First-principles data

According to an estimate of Ce³⁺'s light (r²SCAN+U ΔSCF and a learned potential's force constants), Rb₄Sr₂ZrNbO₇N (Pc) has an estimated Stokes shift of Ce³⁺ of 0.33 eV and an estimated width of each of Ce³⁺'s two emission bands at 300 K of 242 meV.
According to r²SCAN, HoB₄ (holmium tetraboride) (P4/mbm) has a formation energy of -0.67 eV per atom.
At the r²SCAN+rVV10 level, the (001) surface of AgI (silver iodide) (I4/mmm) shows an ionization energy of 4.78 eV.
At the r²SCAN+rVV10, against HSE06's band edges level, As on the Se site (As_Se) in CsTl(SeH)₂ (I4/m) shows a defect's deepest level, from the nearer band edge of 0.91 eV, a defect's donor level, below the conduction-band bottom of 0.91 eV and a dopant acceptor level above the valence-band top of 1.64 eV.
According to HSEsol, ScGaO₃ (Pnma) has a volume of 9.8 Å³ per atom.
According to r²SCAN+rVV10, TeSe₅(100) (C2) has an ionization energy of 5.31 eV.
At the HSE06 level, AgB₃O₅ (P2₁2₁2₁) shows a calculated band gap of 4.04 eV.
At the r²SCAN+rVV10 level, Sc₂W₇ (I4/mmm) shows a magnetic moment of 0.00 μB per atom.
At the HSE06 level, NaSi₂N₃ (Imm2) shows a calculated least direct gap of 4.47 eV.
At the r²SCAN level, Ca2FeAlO6 (P21/c) shows a density of 4.28 g/cm³, an energy above competing phases of -8 meV/atom and a cohesive energy of 5.58 eV/atom.
At the r²SCAN level, Ac₂MgSiO₆ (Fm3̄m) shows a bulk modulus of 187 GPa.
At the r²SCAN level, Ce₂Y₁₅Ta₅Tc₂O₄₂ (P1) (remark: the magnetic order is undecided) shows a largest atomic moment of 2.30 μB, a magnetisation of 0.11 T and a size of the spin polarisation at Fermi level of 100 %.
According to r²SCAN, Ni₃GaN (Pm3̄m) has a formation energy of -0.16 eV per atom.
At the r²SCAN level, Ga₃F₈ (Immm) shows an electronic permittivity by r2SCAN of 2.11.
According to HSE06+D3, CsMgGaTe₃ (Cmcm) has a calculated band gap of 1.22 eV.
According to HSEsol, Bi₃AsSe₃ (P2₁/m) has a magnetic moment of 0.00 μB per atom.
At the r²SCAN+rVV10 level, Ge₃Mo₂O₁₂(100) (C2/c) shows a semilocal ionisation energy of 8.94 eV and a semilocal electron affinity of 6.18 eV.
At the r²SCAN level, the (112) surface of Si2O3S2 (C2/c) shows a surface energy of 0.84 J/m².
According to r²SCAN, Sr₃TeO₆ (strontium orthotellurate) (R3̄) has a density of 4.99 g/cm³, an energy above competing phases of 38 meV/atom and a cohesive energy of 4.99 eV/atom.
At the r²SCAN level, the (110) surface of In2Ge2O7 (Fd-3m) shows a surface energy of 1.31 J/m².
At the r²SCAN level, MgCd2ZnO4 (Imma) shows a calculated band gap of 0.99 eV.
At the r²SCAN level, KSc5Ir4Ag2 (P4/mmm) shows a formation energy of -0.76 eV per atom.
According to r²SCAN+rVV10, KTe₄ (P2₁/c) has a volume of 37.5 Å³ per atom.
At the HSE06 level, Cs3TaTe4 (Pnma) shows a calculated least direct gap of 2.38 eV and a calculated band gap with spin-orbit coupling of 2.28 eV.
According to r²SCAN+rVV10, KCa₅Sb₃ (P4/nmm) has a density of 3.36 g/cm³, an energy above competing phases of 96 meV/atom and a cohesive energy of 3.23 eV/atom.
At the r²SCAN level, Lu₂RuAl(010) (Amm2) shows a work function of 3.15 eV.
According to r²SCAN, TbCoP(101̄2) (P6₃/mmc) (spin-restricted) has a work function of 3.71 eV.
According to vdW-DF3-opt2, Pb₃Ta₂S₄ (R3̄m) has a density of 9.05 g/cm³, an energy above competing phases of 12 meV/atom and a states at Fermi level of 0.33 per eV per atom.
According to r²SCAN, HfTi₂Ni₂ (C2/m) has a bulk modulus of 140 GPa.
According to DD-RSH-CAM with spin-orbit coupling, Li₂Hg₃Cd₆SnTe₄Se₈ (P4̄) has a calculated excess of the least direct gap over the band gap by DD-RSH-CAM of 0.00 eV.
According to r²SCAN+rVV10, ZnAuF₇ (Imma) has a formation energy of -1.54 eV per atom.
According to r²SCAN, Zr₄Ta₉C₁₁ (P1̄) has a density of 11.73 g/cm³, an energy above competing phases of 4 meV/atom, a cohesive energy of 8.25 eV/atom and a states at Fermi level of 0.25 per eV per atom.